Calculated properties

In the lab, CaGa2O4 (P21/c) shows a volume of 13.29 Å³/atom (diffraction). r²SCAN predicts that CaGa2O4 in P2/c has a volume per atom of 11.8 Å3/atom.
VASP (PBE+U) predicts that Ag(100)|ZnO|NiO|ZnO at +0.35% strain has an electron work function of 3.76 eV, a ΔE_ord of 52.2 meV and an ideal work of separation of 0.340 J m-2.
r²SCAN predicts that Ba2FeNbO6 in Fm-3m has a theoretical Eg of 1.80 eV.
r²SCAN+rVV10 predicts that BaGe2H in P3m1 has a volume per atom of 21.7 Å3/atom.
r²SCAN predicts that LuOs2AlC in Cmcm has a magnetic moment of 0.05 Bohr magnetons per atom.
r²SCAN+rVV10 gives RbSn2Cl5 in I4/mcm a ρ_calc of 3.70 g/cm³, a decomposition energy ΔEd (compound minus competing phases) of -16 meV atom⁻¹ and an atomisation energy per atom of 3.32 eV per atom.
r²SCAN+rVV10 gives As2TeS2 in P21/c a ρ_calc of 4.38 g/cm³, a decomposition energy ΔEd (compound minus competing phases) of 10 meV atom⁻¹ and an atomisation energy per atom of 3.08 eV per atom.
VASP (PBEsol with hybrid band edges) predicts that CuAlS2, doped with 10^18.5 cm⁻³ Li, grown at 650 °C with anion share 1 and copper share 0.75 (remark: a lower limit) has a log10 dopant solubility [cm^-3] of 21.50.
HSE gives ⅓ Cl + ⅓ F + ⅓ H on the Si face of 3C-SiC(111) at −2% strain an electron affinity (EA) of 5.36 eV.
r²SCAN predicts that 2H-GeSi has a volume per atom of 21.3 Å3/atom.
r²SCAN+rVV10 predicts that YFeBr in P-3m1 (remark: the magnetic order is undecided) has a max. atomic moment of 1.75 μ_B, a net magnetization of 0.19 T, an absolute spin polarisation at the Fermi level of 65 % and a lowest energy among non-FM spin configurations, referenced to FM of 0.0 meV per magnetic atom.
Our DFT code (PBEsol) predicts that HfO2: polar orthorhombic HfO2 with 1 Si, 1 Y and 1 H added, and 2 Hf removed, structure 39cae8 has an energy relative to the starting structure of 0.24 eV.
r²SCAN predicts that RbIr2Ge2 in I4/mmm has a ρ_calc of 9.02 g/cm³, an atomisation energy per atom of 4.87 eV per atom and a density of states at the Fermi energy of 0.39 per eV per atom.
r²SCAN predicts that Na2Cd(CO3)2 in R-3 has a volume per atom of 11.5 Å3/atom.
r²SCAN predicts that Ta7AsSe2 in P21/m has a ρ_calc of 13.43 g/cm³, an atomisation energy per atom of 6.78 eV per atom and a density of states at the Fermi energy of 0.493 per eV per atom.
r²SCAN gives AcRu2B2 in I4/mmm an enthalpy of formation of -0.49 eV per atom.